Q: What does r2SCAN+rVV10 give for MgCdHgS3 [P3m1]?
A: The shear modulus (Hill average) is 16.35 GPa, the Young's modulus (Hill average) is 45.06 GPa, the elastic constant C11 is 89.57 GPa, the elastic constant C12 is 50.95 GPa and the elastic constant C13 is 44.69 GPa.

Task: estimate the PBE+D3(BJ) result for trigonal Se [No. 154] (-1.6% uniaxial strain along [11-20]).
Answer: energy relative to the unstrained cell 0.524 meV/atom and uniaxial stress, positive in tension -0.434 GPa

Task: estimate the PBE result for LuV<sub>6</sub>Si<sub>6</sub> [No. 191].
Answer: net moment 0.0 μB per atom

Task: estimate the PBEsol0 result for anti-La2O3-type Mg<sub>3</sub>Sb<sub>2</sub> (+1.6% uniaxial strain along [0001], other dimensions held).
Answer: computed smallest direct gap 2.361 eV

Q: What does PBEsol give for Al<sub>2</sub>PAs [No. 160] (-3% biaxial strain in the (0001) plane)?
A: The static permittivity is 11.

Task: estimate the PET-OMat-S (machine-learned potential) result for PbCdS<sub>2</sub> [No. 160].
Answer: energy of formation -0.5 eV per atom

Q: What does PBE+D3(BJ) give for ScB<sub>3</sub>N<sub>4</sub> [No. 25]?
A: The volume is 10 Å³ per atom.

Q: What does PBEsol give for ZnBi<sub>2</sub>O<sub>6</sub> [No. 136]?
A: The computed band gap is 0.0 eV.
In experiments on it, the optical gap is 1.53 eV (diffuse reflectance).

Task: estimate the MACE-MPA-0 (machine-learned potential) result for HfTiNb<sub>2</sub>N<sub>4</sub> [No. 10].
Answer: shear modulus (Hill average) 117.6 GPa, Young's modulus (Hill average) 310.9 GPa, Poisson's ratio (Hill average) 0.322, longitudinal speed of sound in a polycrystal 7.065 km/s, transverse speed of sound in a polycrystal 3.618 km/s and elastic Debye temperature 545.6 K

Q: What does PBE give for TiO<sub>2</sub> [No. 227] (-2.25% biaxial strain in the (110) plane)?
A: The mean electron mass is 0.91 electron masses.
Experimentally, unstrained TiO2 (anatase, I41/amd) has an electron mass of 1 m_e (approximate).

Q: What does SevenNet-0+D3(BJ) (machine-learned potential) give for TiSiO<sub>4</sub> [No. 216] (-0.75% biaxial strain in the (001) plane)?
A: The energy relative to the unstrained cell is 0.587 meV/atom and the mean in-plane stress, positive in tension is -0.604 GPa.

Task: estimate the PBEsol result for W<sub>3</sub>AlC<sub>2</sub> [No. 194] (-1.6% uniaxial strain along [0001]).
Answer: lattice constant a 3.050 Å, lattice constant c 18.24 Å, density 13.62 g/cm³, mean distance to the nearest neighbour 2.223 Å, shortest distance from Al to its first shell of neighbours 2.777 Å and longest distance from Al to its first shell of neighbours 3.050 Å

Task: estimate the PBE result for a two-dimensional structure of Sb<sub>2</sub>Se<sub>2</sub>Te.
Answer: electron affinity 4.8 eV

Q: What does PET-OMAD-S (machine-learned potential) give for Ge<sub>4</sub>SSe<sub>3</sub> [No. 123]?
A: The elastic constant C44 is 15.29 GPa, the Poisson's ratio (Hill average) is 0.288, the longitudinal speed of sound in a polycrystal is 4.369 km/s, the transverse speed of sound in a polycrystal is 2.384 km/s and the elastic Debye temperature is 287.4 K.

Q: What does PBE give for ScInGa<sub>2</sub>O<sub>6</sub> [No. 156] (at 4 GPa)?
A: The volume is 12 Å³ per atom.

Q: What does PBEsol give for CsKHCl [No. 99] (-1.2% uniaxial strain along [001])?
A: The computed smallest direct gap is 3.185 eV.

Q: What does HSE06@PBE give for Li<sub>2</sub>TaNbO<sub>6</sub> [No. 148] (+2% uniaxial strain along [1-100])?
A: The computed band gap is 4.8 eV.

Q: What does PBE give for PtNi<sub>3</sub>GeSi<sub>3</sub> [No. 6] (at 6 GPa)?
A: The volume is 13 Å³ per atom.

Q: What does HSE06@PBE give for GeSiO4 [Cmmm] (-1.5% biaxial strain in the (001) plane)?
A: The computed smallest direct gap is 5.281 eV.

Q: What does PBEsol give for LiSrIn<sub>3</sub>P<sub>4</sub> [No. 215]?
A: The elastic constant C44 is 12.94 GPa, the Poisson's ratio (Hill average) is 0.382, the longitudinal speed of sound in a polycrystal is 4.185 km/s, the transverse speed of sound in a polycrystal is 1.826 km/s and the elastic Debye temperature is 207.7 K.

Task: estimate the PET-OMat-S+D3(BJ) (machine-learned potential) result for α-cristobalite SiO<sub>2</sub> [No. 92].
Answer: bulk modulus 17 GPa
In experiments on it, the bulk modulus is 16.4 GPa (Hill average of Brillouin-scattering elastic constants).

Q: What does RPBE give for HfZrTiN<sub>3</sub> [No. 156]?
A: The density of states within about 0.2 eV of the Fermi level is 0.365 states/eV per atom.

Task: estimate the PET-OMat-S (machine-learned potential) result for CrB-type ZrAl [Cmcm].
Answer: volume 20 Å³ per atom

Q: What does PBEsol give for MgZnO<sub>2</sub> [No. 166] (-2.4% uniaxial strain along [1-100])?
A: The static permittivity is 16.